Calculations on K2Cu2SeTe (P4mm) with DFT (PBEsol) (remark: without LO-TO splitting) yield a maximum zone-center phonon frequency (no LO-TO splitting) of 163 cm-1.
With SevenNet-0 (machine-learned potential), we obtain for LaCa (P4/mmm) (remark: without LO-TO splitting) a maximum zone-center phonon frequency (no LO-TO splitting) of 104 cm-1.
With DFT-LDA, we obtain for trigonal tellurium (P3_121) (under biaxial strain of -1.5% in the (11-20) plane) (remark: without LO-TO splitting) a maximum zone-center phonon frequency (no LO-TO splitting) of 128 cm-1. Experimentally, unstrained Te (P3221) has a highest zone-centre phonon of 141 cm⁻¹ (Raman at room temperature).
With SevenNet-0 (machine-learned potential), we obtain for NiCuSn2 (Pnnm) (remark: without LO-TO splitting) a maximum zone-center phonon frequency (no LO-TO splitting) of 229 cm-1.
With MACE-MPA-0 (machine-learned potential), we obtain for Ba2LaAg3O7 (Pmmm) (remark: without LO-TO splitting) a maximum zone-center phonon frequency (no LO-TO splitting) of 596 cm-1.
Calculations on ordered GaSe0.5S0.5 (P-6m2) with rev-vdW-DF2 (remark: without LO-TO splitting) yield a maximum zone-center phonon frequency (no LO-TO splitting) of 335 cm-1. When GaSe0.5S0.5 (alloy, layered hexagonal, P63/mmc) is measured, the highest zone-centre phonon is 340 cm⁻¹ (Raman spectroscopy).
With DFT (PBEsol), we obtain for GaAl2As3 (P3m1) (remark: without LO-TO splitting) a maximum zone-center phonon frequency (no LO-TO splitting) of 369 cm-1.
Calculations on NaCdSb (Pnma) (+1.6% biaxial (001) strain at constant perpendicular cell length) with MACE-MPA-0 (machine-learned potential) (remark: without LO-TO splitting) yield a maximum zone-center phonon frequency (no LO-TO splitting) of 131 cm-1.
With Stillinger-Weber (force field), we obtain for R8 Si (R-3) (+1% uniaxial strain along [0001], other dimensions held) (remark: without LO-TO splitting) a maximum zone-center phonon frequency (no LO-TO splitting) of 534 cm-1. As measured, unstrained Si (diamond cubic, Fd-3m) has a highest zone-centre phonon of 520 cm⁻¹ (single crystal, micro-Raman).
With PET-MAD-S 1.6 (machine-learned potential), we obtain for ZrSi5Ge6 (P3m1) (remark: without LO-TO splitting) a maximum zone-center phonon frequency (no LO-TO splitting) of 403 cm-1.
With SevenNet-l3i5+D3(BJ) (machine-learned potential), we obtain for Li2TaNbO6 (P4mm) (remark: without LO-TO splitting) a maximum zone-center phonon frequency (no LO-TO splitting) of 932 cm-1.
With r2SCAN+rVV10, we obtain for ScBiSe2Te (R3m) (remark: without LO-TO splitting) a maximum zone-center phonon frequency (no LO-TO splitting) of 253 cm-1.
With DFT (PBE), we obtain for a 2D sheet of gallium(II) sulfide (GaS) (in-plane strain: +1.2%, biaxial) (remark: without LO-TO splitting) a maximum zone-center phonon frequency (no LO-TO splitting) of 340 cm-1.
Calculations on rock salt lithium iodide (at 2 GPa) with DFT (PBEsol) (remark: without LO-TO splitting) yield a maximum zone-center phonon frequency (no LO-TO splitting) of 201 cm-1. Experimentally, LiI (Fm-3m) has a highest zone-centre phonon of 144 cm⁻¹ (film, far-infrared transmission).
Calculations on In2B3N5 (R3m) with PET-OMAD-S (machine-learned potential) (remark: without LO-TO splitting) yield a maximum zone-center phonon frequency (no LO-TO splitting) of 1220 cm-1.
Calculations on Sc2YN3 (P-3m1) with SevenNet-0 (machine-learned potential) (remark: without LO-TO splitting) yield a maximum zone-center phonon frequency (no LO-TO splitting) of 625 cm-1.
Calculations on niobium phosphide (NbP) (P-6m2) with DFT (PBE) (remark: without LO-TO splitting) yield a maximum zone-center phonon frequency (no LO-TO splitting) of 359 cm-1. In the lab, NbP (I41md) shows a highest zone-centre phonon of 391 cm⁻¹ (single crystal, Raman at room temperature).
With SevenNet-l3i5 (machine-learned potential), we obtain for SrCaZn4Bi4 (P2/m) (remark: without LO-TO splitting) a maximum zone-center phonon frequency (no LO-TO splitting) of 123 cm-1.
Calculations on KCu2BN2 (I4/mmm) with PET-OMAD-S (machine-learned potential) (remark: without LO-TO splitting) yield a maximum zone-center phonon frequency (no LO-TO splitting) of 1611 cm-1.
With DFT (PBEsol), we obtain for Ni2GaAl (Fm-3m) (remark: without LO-TO splitting) a maximum zone-center phonon frequency (no LO-TO splitting) of 311 cm-1.
With DFT (PBEsol), we obtain for BaZrO2Se (P4/mmm) (remark: without LO-TO splitting) a maximum zone-center phonon frequency (no LO-TO splitting) of 334 cm-1.
Calculations on LaCu2InO4 (C2/m) (under biaxial strain of -1% in the (001) plane) with SevenNet-0 (machine-learned potential) (remark: without LO-TO splitting) yield a maximum zone-center phonon frequency (no LO-TO splitting) of 660 cm-1.
Calculations on TiGeO4 (Cmmm) with DFT (PBEsol) (remark: without LO-TO splitting) yield a maximum zone-center phonon frequency (no LO-TO splitting) of 798 cm-1.
Calculations on Na5AuSb2 (R-3m) with MACE-MPA-0 (machine-learned potential) (remark: without LO-TO splitting) yield a maximum zone-center phonon frequency (no LO-TO splitting) of 180 cm-1.